At the Stillinger-Weber (force field) level, ordered Hg₀.₁₂₅Zn₀.₈₇₅Te (Pm) shows a volume of 29.0 Å3/atom.
According to PBEsol, ordered Ta₀.₅Nb₀.₅As₀.₅P₀.₅ (Imm2) (+1.5% uniaxial strain along [100]) has a volume of 16.4 Å3/atom.
According to PET-MAD-S 1.6 (machine-learned potential), CuAu-I ordered InGaAs2 (P-4m2) (+1.5% biaxial strain in the (001) plane) has a volume of 25.9 Å3/atom.
Experiment gives LaN (Fm-3m) a volume of 18.62 Å³/atom (diffraction). At the r2SCAN+rVV10 level, B1 LaN shows a volume of 18.5 Å3/atom.
At the MACE-MPA-0 (machine-learned potential) level, NiCu₂ (Fm3̄m) shows a volume of 14.1 Å3/atom.
As measured, TiSe2 (P-3m1) has a volume of 21.60 Å³/atom (diffraction). At the r2SCAN+D3(BJ) level, 1T-TiSe₂ shows a volume of 21.8 Å3/atom.
According to PET-OMat-S (machine-learned potential), NbV₂In (Ama2) has a volume of 16.7 Å3/atom.
In experiments on unstrained AgBiSe2 (R-3m), the volume is 24.77 Å³/atom (diffraction). At the PBEsol level, rhombohedral AgBiSe₂ (+3.6% uniaxial strain along [11-20]) shows a volume of 24.0 Å3/atom.
According to PBEsol, Ag₂CuSn (Pmn2₁) (-3.6% biaxial strain in the (001) plane) has a volume of 16.5 Å3/atom.
According to r2SCAN, C2Si3O10 (C2) has a volume of 15.0 Å3/atom.
According to PET-OMAD-S (machine-learned potential), GeZr₄O₁₀ (I4/mmm) (at 4 GPa) has a volume of 10.4 Å3/atom.
According to PBEsol, HfNiSi4 (P2/c) (at 6 GPa) has a volume of 13.7 Å3/atom.